First-principles data

1. Nb2O5 (diniobium pentoxide) (space group Pbam): DFT-PBEsol mean atomic volume 17 Å3/atom; vs measured: Nb2O5 (C2/c): volume 11.91 Å³/atom (diffraction)
2. SnHfS2Se2 (space group Pm), uniaxial strain ε = -1% along [001]: PBE+D3(BJ) E_strained − E_unstrained 0.742 meV per atom, uniaxial stress (tension positive) -0.961 GPa
3. antifluorite dimagnesium plumbide, pressure: 2 GPa: DFT (r2SCAN) lattice parameter a 6.724 Å, ρ_calc 5.589 g cm⁻³, mean nearest-neighbour distance 2.912 Å, shortest Pb–neighbor distance in the first coordination shell 2.912 Å, longest Pb bond length in the first coordination shell 2.912 Å, dilatation ΔV/V -4.192 %; vs measured: Mg2Pb (antifluorite, Fm-3m) at ambient pressure: a = 6.836 Å (298 K), density 5.1 g/cm³
4. FeB-type titanium monosilicide, uniaxial strain ε = -0.8% along [010]: DFT-PBEsol mean atomic volume 14 Å3/atom